Calculated properties

Task: estimate the DFT-PBEsol result for hexagonal La₂O₃ (at 7.5 gigapascals).
Answer: dilatation ΔV/V -5.608 %

Task: estimate the DFT-PBEsol result for PbTiO3 (P4mm) (+2.25% biaxial strain in the (001) plane) (remark: doubtful).
Answer: lowest optical phonon frequency at Γ (imaginary shown as negative) -51.49 cm⁻¹

Task: estimate the DFT-r2SCAN result for hcp Mg (P6₃/mmc, #194).
Answer: electron-phonon resistivity at 300 K 4 μΩ·cm
As measured, it has a resistivity of 4.46 μΩ cm (hcp, 293 K).

Q: What does DFT-PBEsol give for rock-salt BaS (Fm-3m) (+0.75% biaxial strain in the (111) plane)?
A: The harmonic average of the effective mass of holes over crystal directions is 0.548 m_e, the G_Hill is 25.71 GPa, the Young's modulus (Voigt–Reuss–Hill average) is 64.79 GPa, the total energy per atom referenced to zero strain is 0.725 meV per atom and the avg. in-plane stress (+ = tension) is 0.531 GPa.

Q: What does DFT-PBEsol give for NaInSe₂ (R-3m, #166)?
A: The V/N is 24 Å^3/atom.
Experimentally, NaInSe2 (R-3m) has a volume of 23.79 Å³/atom (diffraction).

Task: estimate the PET-OMAD-S (machine-learned potential) result for MoHfC₂ (P-3m1, #164).
Answer: V/N 12 Å^3/atom

Q: What does DFT-PBEsol give for SrAl₂Ge₂ (P-3m1, #164)?
A: The electronic density of states near the Fermi level (within about 0.2 eV) is 0.123 states/eV per atom, the direction-averaged ρλ is 82.75 10⁻¹⁶ Ω m² and the basal-plane ρλ is 65.61 10⁻¹⁶ Ω m².

Q: What does PET-OMat-S (machine-learned potential) give for ordered Hg₀.₅Zn₀.₅S (P6₃mc, #186)?
A: The V/N is 23 Å^3/atom.